Compound & Space group & Case & measured & Method & Remark & Calculated band gap [eV] \\
\hline
kotulskite (PdTe) & P63/mmc & (10-10) surface, 3.6 Å film & bulk PdTe (P63/mmc): band gap = 0 eV (a metal, no gap) & rev-vdW-DF2 & - & 0.00 \\
trigonal Pt$_2$ScLaGe$_2$ (10-10) & P-3m1, trigonal & 15.1 Å thick film & - & DFT (r2SCAN) & - & 0.00 \\
trigonal VLaN$_2$ (10-10) & P3$_1$21, trigonal & 6.4 Å thick film & - & DFT (PBEsol) & - & 0.00 \\
rhombohedral Pb$_2$HgSr$_4$ (11-20) & R-3m, rhombohedral & 8.5 Å thick film & - & HSE12 & - & 0.24 \\
HCoO2 & R-3m & - & - & HISS & - & 5.17 \\
tetragonal Ru$_4$CrTi$_3$ & P4/mmm, tetragonal & - & - & HSEsol & - & 0.00 \\
Sc2Se3 & P21/m & (010) surface, 7.6 Å film & bulk Sc2Se3 (Fddd): band gap = 2.13 eV & HSE03 & - & 2.23 \\
Ba2Cu2O3 & C2/m & (100) surface, 6.5 Å film & - & hybrid DFT (HSE06) & - & 3.06 \\
tetragonal PtSe & P4$_2$/m, tetragonal & - & - & DFT (r2SCAN) & - & 0.25 \\
tetragonal TaN (110) & I4$_1$md, tetragonal & 13.3 Å thick film & bulk TaN (ε, hexagonal, P-62m): band gap = 0 eV (a metal, no gap) & HISS+SOC & - & 0.78 \\
PbMn2I6 & C2/m & sheet, 2 layers & - & DFT-LDA & doubtful: the k-points may have missed a band edge, or a crossing of bands & 1.62 \\
tetragonal CoIrTi$_6$ (100) & I4/mmm, tetragonal & 10.6 Å thick film & - & DFT (r2SCAN) & doubtful & 0.00 \\
Ga$_6$FeY$_2$ & - & (111) film, about 15 Å thick, orientation given in the ordered crystal's axes, with indium in place of the outermost gallium & - & hybrid DFT (HSE06) & - & 0.00 \\
hexagonal Al$_3$NiPt$_2$Hf$_3$ & P-62m, hexagonal & - & - & DFT (PBEsol) & - & 0.00 \\
orthorhombic Cu$_2$SiS$_2$Se (010) & Imm2, orthorhombic & 11.0 Å thick film & - & hybrid DFT (HSE06) & - & 1.47 \\
rhombohedral MgCN$_2$ (10-10) & R-3m, rhombohedral & 4.7 Å thick film & - & HISS & - & 1.43 \\
K2Sn3Te5 & C2/m & - & - & HISS & - & 0.41 \\
hexagonal CmCl$_3$ (10-10) & P6$_3$/m, hexagonal & 19.1 Å thick film & - & HSE12 & - & 5.78 \\
rhombohedral SnSrS$_3$ (11-20) & R-3, rhombohedral & 6.8 Å thick film & - & r2SCAN+rVV10 & - & 1.69 \\
rhombohedral IrLi$_2$Cl$_6$ & R-3, rhombohedral & sheet, layer count 2 & - & hybrid DFT (HSE06) & doubtful & 1.02 \\
In2NSb & Pmc21 & - & - & hybrid DFT (HSE06) & - & 0.00 \\
tetragonal NiAg$_2$Sr$_2$O$_2$Se$_2$ (100) & I4/mmm, tetragonal & 5.9 Å thick film & - & hybrid DFT (HSE06) & doubtful & 0.43 \\
tetragonal MnUBa$_2$S$_2$O$_4$ & I4/mmm, tetragonal & - & - & r2SCANh & - & 1.85 \\
monoclinic TaGaBaO$_5$ (110) & C2/c, monoclinic & 10.7 Å thick film & - & hybrid DFT (HSE06) & - & 5.22 \\